DFT results

At the r²SCAN, of the electrons alone, at long wavelengths level, Mg4Te3S [Pmm2] shows a birefringence Δn of 0.003 and a refractive index n of 2.187. According to DFT-r2SCAN, Sc3SiTe2 [P-3m1] has an average interband ε2 from 800 to 2500 nm of 6.3, an average 700–1350 nm optical absorption per particle volume for a small spherical nanoparticle in water of 5.6 μm² per μm³ and an average 400–700 nm optical absorption per particle volume for a small spherical nanoparticle in water of 16.3 μm² per μm³. According to DFT-r2SCAN, Ca1 Ir1 O6 Sr3 [R-3c, No. 167] has a theoretical Eg of 0.1 eV. According to DFT-HSE06, Ag2 Hg1 Se1 Si1 Te3 [Cm, No. 8] has a theoretical Eg of 0.9 eV. According to DFT-r2SCAN, B10 Ni1 Y2 [Pbam, No. 55] has a spectral width of the hyperbolic region of 0.00 eV, a C* value in CIELAB colour space of 7, a CIELAB L* of 70, an a* value of 0.00, a CIE b* of 6.5 and a smallest principal plasma frequency ħω_p of 2.71 eV. At the DFT-r2SCAN level, Ge1 Pt1 Zr1 [Pnma, No. 62] shows a bulk elastic modulus of 182 GPa. At the r²SCAN+U level, zinc orthovanadate [C2/m, No. 12] shows an average volume per atom of 11 A^3/atom. At the DFT-HSE06 level, As1 Ca1 F1 Mg1 O4 [C2/c, No. 15] shows a net spin moment of 0.0 Bohr magnetons per atom. At the DFT-r2SCAN level, a (114)-oriented Al2 Fe3 Si4 surface [Cmcm, No. 63] (ISPIN = 1) shows a vacuum work function of 4.7 eV. At the DFT-r2SCAN level, Al2Ge2O7 [C2/c] shows a proportion of the positive part of the thermal expansion coefficient α at room temperature cancelled by phonons with Grüneisen parameter γ < 0, from the r2SCAN functional of 20 % and a r2SCAN full-QHA average linear CTE at room temperature of 2.5 ppm/°C. According to Boltzmann equation in r²SCAN, spinel CdAl2S4 [Fd-3m] has an off-diagonal fraction κOD/κL at room temperature (BTE, r2SCAN) of 7.00 %, a κph anisotropy ratio (max/min, 300 K, r2SCAN-BTE) of 1.00, a 300 K lattice thermal conductivity (LTC) in the lowest-κ direction from r2SCAN Boltzmann transport calculations of 7.33 W/m·K, an average phonon broadening relative to mode frequency at room temperature from the BTE with the r2SCAN functional of 1.80 % and an orientationally averaged κ_lat at room temperature from r2SCAN of 7.3 W/m·K. At the DFT-r2SCAN level, K3Ca(BO3)2 [P-3m1] (remark: the magnetic order is undecided) shows a net spin moment of 0.1 Bohr magnetons per atom. Experimentally, CuSbS2 (Pnma) has a smallest direct gap of 1.45 eV (powder, diffuse reflectance) and a density of 4.959 g/cm³ (chalcostibite, natural mineral, specific gravity). At the HSE06+D3 level, CuSbS2 [Pnma] shows a theoretical minimum direct energy gap of 1.89 eV, a mass density of 5.26 g cm⁻³ and an E_compound − E_competing phases of -39 meV atom⁻¹. According to DFT-r2SCAN, a (103)-oriented Nb5SiB2 T2 phase surface has a surface formation energy of 2.9 J m-2. According to DFT-HSE06, dysprosium arsenate [I4_1/amd, No. 141] has a phonon thermal conductivity in the direction of highest conductivity at room temperature from HSE06 Boltzmann transport calculations of 11.98 W/m·K. At the r²SCAN, from the optical spectrum level, Nb3C2 [Fddd] shows a plasma frequency ωp of the free electrons of 2.83 eV. According to Boltzmann equation in r²SCAN, with Dy's mass set to 45, Dy2 Se2 Te1 [Immm, No. 71] (temperature: 300, mass of: Dy, mass: 45.0) has a κl,avg (300 K, BTE, r2SCAN, mass of one element modified) of 6.40 W/m·K, a lattice thermal conductivity along the most conductive direction at room temperature (BTE, r2SCAN, atomic mass of one element changed) of 7.49 W/m·K, a lowest directional κL at room temperature (r2SCAN, phonon BTE, mass of one element altered) of 4.31 W/m·K, a ratio of maximum to minimum directional lattice thermal conductivity at room temperature from the Boltzmann transport equation with r2SCAN and an altered atomic mass for one element of 1.74, an orientationally averaged lattice thermal conductivity κl at room temperature with monoisotopic elements and mass substitution on one species (Peierls–Boltzmann equation, r2SCAN) of 6.51 W/m·K and a mean phonon Γ/ω at room temperature (r2SCAN BTE, atomic mass of one species altered) of 2.39 %. At the DFT-PBEsol level, a (116)-oriented Ge2 La1 Nb2 surface [I4/mmm, No. 139] shows a vacuum work function of 3.7 eV. At the Boltzmann equation in r²SCAN+rVV10 level, Cd2 Hg2 Se5 Zn1 [C2, No. 5] (temperature: 300) shows a direction-averaged lattice thermal conductivity κL at room temperature from dispersion-corrected r2SCAN of 0.663 W/m·K, a 300 K lattice thermal conductivity (LTC) in the lowest-κ direction from r2SCAN Boltzmann transport calculations of 0.60 W/m·K, a κph anisotropy ratio (max/min, 300 K, r2SCAN-BTE) of 1.21, an average phonon broadening relative to mode frequency at room temperature from the BTE with the r2SCAN functional of 5.27 % and an off-diagonal fraction κOD/κL at room temperature (BTE, r2SCAN) of 18.37 %. At the DFT-r2SCAN level, the (111) surface of ZnV2O4 [Fd-3m] shows a surface formation energy of 1.6 J m-2. According to DFT-HSE06, VO(PO4) [P4/n] has a theoretical Eg of 3.6 eV. At the DFT-r2SCAN level, Cu1 Rh1 Zr1 [Cmcm, No. 63] shows an elastic shear modulus of 53 GPa and a Young modulus of 144 GPa. At the Boltzmann equation in the hybrid HSE06 level, C3 N6 Sm2 [C2/m, No. 12] shows an off-diagonal fraction κOD/κL at room temperature from phonon Boltzmann transport at the HSE06 level of 2.87 %, a κL,max/κL,min at room temperature (HSE06, BTE) of 2.05, a LTC in the most thermally resistive direction at room temperature from the phonon Boltzmann equation at the HSE06 level of 5.27 W/m·K, a mean frequency-normalised phonon linewidth at room temperature from HSE06 Boltzmann transport of 1.94 %, a direction-averaged lattice thermal conductivity κ_lat at room temperature from the HSE06 phonon BTE of 7.52 W/m·K and an orientation-averaged phonon thermal conductivity at room temperature for a crystallite size of 20 nm, calculated with the HSE06 hybrid functional of 3.04 W/m·K. According to DFT-r2SCAN, NbRhSb [F-43m] has an average volume per atom of 20 A^3/atom.